Simulation summary

At the r²SCAN+rVV10 level, a 2D form of Co₂MnSe₆ [C2/m] (1 monolayer) shows a magnetization M of 0.31 μB per atom.
According to DFT (r2SCAN), a (110) slab of NiKCs₂F₆ [Fm3̄m] (9.4 Å thick film) has a magnetization M of 0.14 μB per atom.
According to N12, InCuCoSc [F4̄3m] (remark: doubtful) has a magnetization M of 0.03 μB per atom.
According to DFT (r2SCAN), Al₄RhEuSi₂ [P4/mmm] has a magnetization M of 0.86 μB per atom. Measurements on it find a saturation moment per atom of 0.875 μB (tetragonal ordered KCu4S3-type, single crystal, 1.8 K, isothermal magnetization).
According to LDA+SOC, cubic SRO [Pm3̄m] has a magnetization M of 0.23 μB per atom. As measured, SrRuO3 (orthorhombic) has a saturation moment per atom of 0.28 μB (low temperature).
According to DFT-PBEsol, a (110) slab of Al₄Ni₂PtCo [P4mm] (8.1 Å thick film) has a magnetization M of 0.04 μB per atom.
At the DFT-PBEsol level, the (100) surface of Cs2IrClBr5 [I4mm] (3.7 Å film) shows a magnetization M of 0.11 μB per atom.
According to DFT-PBEsol, the (110) surface of Co5Pd [P4/mmm] (3.6 Å film) has a magnetization M of 1.60 μB per atom.
At the DFT-PBEsol level, InPt₂U₂ [P4/mbm] (remark: not the ground state) shows a magnetization M of 0.68 μB per atom.
At the HSE03 level, a (100) slab of SnAu₂Gd₂ [P4/mbm] (3.9 Å thick film) shows a magnetization M of 3.00 μB per atom.
According to HISS, a (001)-oriented slab of SnGaMn (with a thickness of about 12 Å) has a magnetization M of 1.23 μB per atom.
At the DFT (r2SCAN) level, a (110) slab of MnMoTa₂ [P4/mmm] (6.6 Å thick film) shows a magnetization M of 0.53 μB per atom.
At the hybrid DFT (HSE06) level, CoMgLi₂N₂ [R3m] (remark: not the ground state) shows a magnetization M of 0.50 μB per atom.
According to vdW-DF2, gadolinium pyrosilicate [P2₁/c] has a magnetization M of 1.27 μB per atom.
According to DFT (r2SCAN), a (110) slab of Al₃FeMn₂ [P4/mmm] (8.0 Å thick film) has a magnetization M of 1.29 μB per atom.
According to DFT-PBEsol, a (110) slab of Ni₂Pd₃Fe₃Mn₂ [P4mm] (3.8 Å thick film) (remark: not the ground state) has a magnetization M of 2.01 μB per atom.
At the DFT (r2SCAN) level, a (110) slab of Zn₂PtCo [Fm3̄m] (10.4 Å thick film) shows a magnetization M of 0.39 μB per atom.
According to optPBE-vdW, the (11-20) surface of Co3PtPd [R3m] (7.9 Å film) has a magnetization M of 1.23 μB per atom.
According to WC, a (101̄0) slab of In₂Pd₄Ti₃ [P3̄m1] (15.4 Å thick film) has a magnetization M of 0.12 μB per atom.
At the DFT-PBEsol level, a (100) slab of AlCuCo [P2₁/m] (7.7 Å thick film) shows a magnetization M of 0.40 μB per atom.
At the hybrid DFT (HSE06) level, the (101) surface of FeAu4 [I4/mmm] (8.4 Å film) shows a magnetization M of 0.69 μB per atom.
At the hybrid DFT (HSE06) level, a (110) slab of ZnCoRhMn [F4̄3m] (8.2 Å thick film) shows a magnetization M of 1.54 μB per atom.
According to r²SCAN+rVV10, a (001) slab of Ni₅Co₄ [I4/mmm] (3.5 Å thick film) has a magnetization M of 1.36 μB per atom.
According to DFT (r2SCAN), the (010) surface of UAs2 [Pnma] (7.6 Å film) has a magnetization M of 0.67 μB per atom.